First-principles data

With r2SCAN+rVV10, we obtain for V_Te⁰ in rhombohedral Sc₂SiTe (space group R3̄m, no. 166) a change in net spin moment caused by a single vacancy of 0.00 Bohr magnetons.
With DFT-HSE06, we obtain for monoclinic SiTeS (space group P2₁/c, no. 14) a formation energy per atom of -0.4 eV per atom.
With DFT-r2SCAN, we obtain for orthorhombic zirconium tantalum phosphide ZrTaP (space group Pnma, no. 62) a density ρ of 9.90 g/cc, a ΔE vs. competing phases of -62 meV atom⁻¹, an energy of cohesion of 6.78 eV per atom and an electronic DOS g(EF) of 0.45 per eV per atom.
Calculations on tetragonal Ga₄GeAs₂Se (space group I4̄2m, no. 121) with the study of doping limits (r2SCAN+rVV10, against HSE06's band edges) yield an n-type doping limit (E_CBM − EF) of 0.59 eV and a p-type dopability limit above the valence band edge of 0.31 eV.
With r2SCAN+rVV10, we obtain for tetragonal intermetallic Ba₂Ga₇Sn (space group P4̄m2, no. 115) a surface energy γ of the lowest-energy face in its most stable termination of 0.53 J/m² and a work function Φ for the most stable facet and termination of 4.08 eV.
Calculations on a neutral Bi vacancy in CaAg2Bi2 (space group Cmcm) with r2SCAN+rVV10 yield a change in net spin moment caused by a single vacancy of 0.00 Bohr magnetons.
Calculations on monoclinic calcium yttrium bismuth selenide CaYBiSe₄ (space group P2/m, no. 10) with DFT-r2SCAN yield a mean linear thermal expansion coefficient at 300 K within the full quasi-harmonic approximation (r2SCAN) of 12.8 10⁻⁶/K and a percentage of the positive CTE contribution offset by negative-Grüneisen modes at 300 K (r2SCAN) of 0.00 %.
Calculations on tetragonal rubidium copper selenide RbCu₂Se₂ (space group I4/mmm, no. 139) with r2SCAN+rVV10 yield a shear modulus of elasticity of 20 GPa and an elastic modulus of 52 GPa.
With DFT-r2SCAN, we obtain for monoclinic gadolinium tantalum vanadium oxide Gd₁₂Ta₃VO₂₈ (space group C2/m, no. 12) a density ρ of 8.27 g/cc, a ΔE vs. competing phases of 28 meV atom⁻¹ and an energy of cohesion of 7.12 eV per atom.
Calculations on Ga5As3Te3 (space group Pc) with r2SCAN+rVV10 yield a bulk elastic modulus of 52 GPa.
Calculations on tetragonal scandium telluride Sc₅Te₄ (120) (space group I4/m, no. 87) with DFT-r2SCAN yield a surface energy per unit area of 0.5 J/m².
Calculations on triclinic intermetallic Li₃Cu₈ (space group P1̄, no. 2) with DFT-r2SCAN yield a density ρ of 6.78 g/cc, a ΔE vs. competing phases of 24 meV atom⁻¹, an energy of cohesion of 3.27 eV per atom and an electronic DOS g(EF) of 0.27 per eV per atom.
Calculations on Na on Cd's site in MgCdSi2As4 (space group I-4) with r2SCAN, against HSE06's band edges yield a donor depth below Ec of 1.78 eV, an acceptor level above the VBM of 0.24 eV and a deepest defect energy level (above the VBM or below the CBM, whichever is closer) of 0.24 eV.
With DFT-r2SCAN, we obtain for tetragonal intermetallic ZrNb₇Ga₂₄ (space group P4/mmm, no. 123) a bulk elastic modulus of 133 GPa.
With DFT-r2SCAN, we obtain for monoclinic zirconium nickel germanide Zr₃NiGe₃ (space group C2/m, no. 12) a calculated energy gap of 0.0 eV.
With DFT-HSE06, we obtain for triclinic Na₁₂Co₄NbO₂₈C₄P₃ (space group P1, no. 1) a volume of 12 Å³/atom.
Calculations on hexagonal intermetallic BaPt₃Cu₂ (101̄0) (space group P6/mmm, no. 191) with DFT-r2SCAN yield a work function φ of 2.6 eV.
With r2SCAN+rVV10, we obtain for rhombohedral NaInO₂ (sodium indate) (space group R3̄m, no. 166) a density ρ of 5.78 g/cc, a ΔE vs. competing phases of -183 meV atom⁻¹ and an energy of cohesion of 4.29 eV per atom.
Calculations on defect chalcopyrite cadmium gallium selenide with an optimally tuned hybrid (PBE-based) yield a short-range HFX fraction αSR (tuned) of 31.0 % and a Wannier function spread (tuning orbital) of 2.76 Å².
With DFT-r2SCAN, we obtain for tetragonal barium magnesium oxide BaMgO₂ (space group P4/mmm, no. 123) a calculated energy gap of 0.8 eV.
With DFT-r2SCAN, we obtain for a neutral N vacancy in Zr5TiN6 (space group C2/m) (N-rich) a formation enthalpy of 3.4 eV.
Calculations on tetragonal Nb₅Si₃ (pentaniobium trisilicide) (space group I4/mcm, no. 140) with r2SCAN+rVV10 yield a volume of 16 Å³/atom. Measurements on it find a volume of 16.03 Å³/atom (diffraction).
With DFT-r2SCAN, we obtain for spinel Sc₂MnS₄ (210) a surface energy per unit area of 0.8 J/m².
With DFT-HSE06, we obtain for monoclinic Sn₃GeO₅ (space group P2₁, no. 4) a volume of 17 Å³/atom.